CsCd(SCN)3 (P21/c): calculated and measured properties

Volume
- calculated, DFT-r2SCAN: 22.5 Å³/atom
- lab: 21.99 Å³/atom (diffraction)